Calculated properties

## Ca3ZrHf2O9 (space group P4/mmm, tetragonal)
SevenNet-0 (machine-learned potential) results
remark: without LO-TO splitting
maximum zone-center phonon frequency (no LO-TO splitting): 827 1/cm

## NbTi2O6 (space group C222, orthorhombic)
MACE-MPA-0 (machine-learned potential) results
remark: without LO-TO splitting
maximum zone-center phonon frequency (no LO-TO splitting): 725 1/cm

## beta-molybdenum digermanide (space group I4/mmm, tetragonal), under biaxial strain of +1% in the (001) plane
PBEsol results
remark: without LO-TO splitting
maximum zone-center phonon frequency (no LO-TO splitting): 267 1/cm

## LiBiS2 (space group Amm2, orthorhombic)
PET-OMat-S (machine-learned potential) results
remark: without LO-TO splitting
maximum zone-center phonon frequency (no LO-TO splitting): 363 1/cm

## Ge2Si9C (space group P3m1, trigonal)
GFN1-xTB (tight binding) results
remark: without LO-TO splitting
maximum zone-center phonon frequency (no LO-TO splitting): 644 1/cm

## Al3PAs2 (space group P3m1, trigonal)
PBEsol results
remark: without LO-TO splitting
maximum zone-center phonon frequency (no LO-TO splitting): 426 1/cm

## ordered Si0.5Ge0.5 (space group Imm2, orthorhombic), under biaxial strain of -0.75% in the (100) plane
PBEsol results
remark: without LO-TO splitting
maximum zone-center phonon frequency (no LO-TO splitting): 489 1/cm
measured: Si0.5Ge0.5 (diamond-type random alloy, Fd-3m): highest zone-centre phonon 490 cm⁻¹ (film, 300 K, Raman scattering)

## P, sheet, -0.8% uniaxial strain along a shortest lattice vector
PET-OMat-S (machine-learned potential) results
remark: without LO-TO splitting
maximum zone-center phonon frequency (no LO-TO splitting): 466 1/cm

## α-lithium aluminium oxide (space group R-3m, rhombohedral)
PET-OMat-S (machine-learned potential) results
remark: without LO-TO splitting
maximum zone-center phonon frequency (no LO-TO splitting): 698 1/cm

## TiZrS4 (space group P3m1), +1.5% uniaxial strain along [11-20], other dimensions held
PET-MAD-S 1.6+D3(BJ) (machine-learned potential) results
remark: without LO-TO splitting
maximum zone-center phonon frequency (no LO-TO splitting): 375 1/cm

## wurtzite gallium monoarsenide (space group P63mc, hexagonal)
PET-OMat-S+D3(BJ) (machine-learned potential) results
remark: without LO-TO splitting
maximum zone-center phonon frequency (no LO-TO splitting): 263 1/cm
measured: GaAs (P63mc): highest zone-centre phonon 267 cm⁻¹ (nanostructure, Raman scattering at room temperature)

## HfZrS3Se (space group P3m1, trigonal), uniaxially strained by +1% along [0001]
MACE-MPA-0+D3(BJ) (machine-learned potential) results
remark: without LO-TO splitting
maximum zone-center phonon frequency (no LO-TO splitting): 323 1/cm

## Pt3PdSi4 (space group Pm, monoclinic)
SevenNet-l3i5 (machine-learned potential) results
remark: without LO-TO splitting
maximum zone-center phonon frequency (no LO-TO splitting): 363 1/cm

## ordered Mg0.5Zn0.5Se (space group P3m1, trigonal)
MACE-MPA-0+D3(BJ) (machine-learned potential) results
remark: without LO-TO splitting
maximum zone-center phonon frequency (no LO-TO splitting): 289 1/cm

## InAlPSb (space group P3m1, trigonal), under biaxial strain of +0.75% in the (11-20) plane
PET-OMAD-S (machine-learned potential) results
remark: without LO-TO splitting
maximum zone-center phonon frequency (no LO-TO splitting): 393 1/cm

## ordered Ge0.25Si0.75 (space group R3m, rhombohedral)
PBEsol results
remark: without LO-TO splitting
maximum zone-center phonon frequency (no LO-TO splitting): 491 1/cm
measured: Ge0.25Si0.75 (diamond-type random alloy, Fd-3m): highest zone-centre phonon 502 cm⁻¹ (film, 300 K, Raman scattering)